At the r2SCAN level, an Y6Pt2C(10-4) slab (P2_1/c) shows a vacuum work function of 3.13 eV.

According to r2SCAN+rVV10, a TaW(111) slab (Cmmm) has a vacuum work function of 4.91 eV.

According to r2SCAN, a MgAg5(151) slab (Cmmm) has a vacuum work function of 4.16 eV.

At the r2SCAN level, a Sr3Mg7Ga4(011) slab (Immm) shows a vacuum work function of 3.26 eV.

According to r2SCAN, the (11-20) surface of C40 TaSi2 (P6422) has a vacuum work function of 4.29 eV. Experimentally, TaSi2 (P6422) has a work function of 4.75 eV.

At the r2SCAN level, a Ho3Tm2S6(10-1) slab (C2/m) shows a vacuum work function of 2.56 eV.

According to r2SCAN, a BaZnSb2(410) slab (Pnma) has a vacuum work function of 3.77 eV.

At the PBEsol level, a Co2ZnSi(110) slab (P4/mmm) (NSP calculation) shows a vacuum work function of 4.92 eV.

According to r2SCAN, a Sr3Nb2O7(110) slab (I4/mmm) has a vacuum work function of 2.55 eV.

At the r2SCAN level, the (110) surface of NiSi2 (Fm-3m) (no spin) shows a vacuum work function of 4.61 eV. When NiSi2 (Fm-3m) is measured, the work function is 5.03 eV.

According to r2SCAN, the (111) surface of cubic NiP2 (Pa-3) (no spin) has a vacuum work function of 5.10 eV.

At the r2SCAN level, the (312) surface of Nb2Si (I4/mcm) shows a vacuum work function of 4.07 eV.

At the r2SCAN level, a W2AlB2(100) slab (P4/mbm) shows a vacuum work function of 4.42 eV.

According to r2SCAN, the (021) surface of Ba4GaO (Cmcm) has a vacuum work function of 2.26 eV.

According to r2SCAN, a La2Ni2Ag(151) slab (Cmmm) (NSP calculation) has a vacuum work function of 2.78 eV.

According to r2SCAN, a Ta2Co6B(311) slab (Fm-3m) has a vacuum work function of 4.48 eV.

According to PBEsol, a LaPd5(11-22) slab (P6/mmm) has a vacuum work function of 4.31 eV.

At the r2SCAN level, a TiWAu(001) slab (P4/nmm) shows a vacuum work function of 4.93 eV.

At the r2SCAN level, a Sc5O7(10-2) slab (C2/m) shows a vacuum work function of 2.68 eV.

According to r2SCAN, the (012) surface of Ni3RhSi4 (P21/m) (no spin) has a vacuum work function of 4.66 eV.

According to r2SCAN, a Nb6Si5(101) slab (Ibam) has a vacuum work function of 4.09 eV.

According to r2SCAN, a Mn4FeGe3(2-1-12) slab (P-31m) has a vacuum work function of 4.30 eV.

At the r2SCAN level, a GdFe4B(10-12) slab (P6/mmm) shows a vacuum work function of 4.04 eV.

According to r2SCAN, a PrPt8P2(010) slab (C2/m) has a vacuum work function of 4.73 eV.

At the r2SCAN level, the (21-30) surface plane of kotulskite (palladium monotelluride) (P6_3/mmc) shows a vacuum work function of 4.88 eV.

According to r2SCAN, a dinickel phosphide(10-11) slab (P-62m) (NSP calculation) has a vacuum work function of 4.76 eV.

According to r2SCAN, a CrB-type tantalum monoboride(131) slab has a vacuum work function of 3.72 eV. Measurements on TaB (Cmcm) find a work function of 2.9 eV.

According to r2SCAN, the (11-20) surface of IrSb (P63/mmc) has a vacuum work function of 4.97 eV.

At the r2SCAN level, a TiCo4Al3(01-18) slab (R-3m) shows a vacuum work function of 4.77 eV.

According to r2SCAN, a Hf2MoAl3(21-31) slab (R-3m) has a vacuum work function of 3.86 eV.

According to r2SCAN, a dihafnium nitride(110) slab (P4_2/mnm) has a vacuum work function of 3.57 eV.

At the r2SCAN level, the (010) surface of Ga5P3Te3 (Pmm2) shows a vacuum work function of 4.54 eV.